Simulation summary

[HSE06] calcium hexafluoroplumbate(IV) (CaPbF6) (space group Fm-3m) (remark: doubtful: the k-points may have missed a band edge, or a crossing of bands): theoretical VBM–CBM gap = 5.97 eV
[LDA] wurtzite AlSb (space group P63mc): theoretical minimum direct band gap = 0.981 eV; vs expt.: AlSb (phase not stated): smallest direct gap 2.38 eV (25 K)
[r2SCAN] TiRh3 (space group Pm-3m), +3% uniaxial strain along [001]: lowest optical phonon frequency at Γ (imaginary shown as negative) = 155.5 cm-1
[r2SCAN] Ba2OTe (space group P4/nmm): C33 = 72.56 GPa, C44 = 11.05 GPa, Poisson's ratio (Hill) = 0.308, aggregate compressional wave velocity V_P = 3.368 km/s, polycrystalline transverse sound velocity = 1.773 km/s, Debye temperature derived from elastic moduli = 185.3 K; vs expt.: Debye temperature 158 K (calorimetric, T^3 term of heat capacity)
[LDA] Cd4MgO5 (space group I4/m) (remark: doubtful: it includes the strain energy of another functional's geometry): ΔH_f = -1.61 eV/atom
[PBEsol] TaRu2 (space group I4/mmm): ΔH_f = -0.06 eV/atom
[PBEsol] Cd3MgSeTe3 (space group P3m1): bulk elastic modulus = 42 GPa
[PBEsol] Cd2Pb2SSe3 (space group Pm): lowest optical phonon frequency at Γ (imaginary shown as negative) = 35.97 cm-1
[PBEsol] Zn5MgTe6 (space group P3m1), +1.6% biaxial strain in the (10-10) plane, other dimensions held (remark: without LO-TO splitting): highest optical phonon frequency at Γ = 273 cm-1
[PBEsol] TaTi2ZrN4 (space group R3m): atomic volume = 10.2 Å³ per atom
[r2SCAN+rVV10] PbBi2SnO6 (space group R3): atomic volume = 15.3 Å³ per atom
[LDA] Zn2La2PSbO2 (space group P4mm), +1.5% uniaxial strain along [100]: strain energy per atom = 1.758 meV atom⁻¹, uniaxial stress (+ tensile, − compressive) = 1.959 GPa
[PBEsol+SOC] YTiBr6 (space group R3): mean density of states in a window of roughly ±0.4 eV centred on E_F = 0.516 states/eV per atom, largest atomic spin magnetic moment = 0.869 μB, highest atom-resolved orbital moment m_L in absolute value = 0.090 μB
[mBEEF] vacancy-ordered double perovskite cesium titanium(IV) chloride: ΔH_f = -2.14 eV/atom; vs expt.: formation enthalpy -1797 kJ/mol
[r2SCAN+D3(BJ)] Al4GaPN4 (space group P1) (remark: doubtful): m_h* (harmonic average over directions) = 1.242 m₀
[PBEsol] WTi (space group Pmm2): electron-phonon interaction constant lambda = 0.591, electron mean free path (EMFP) at room temperature = 2.140 nm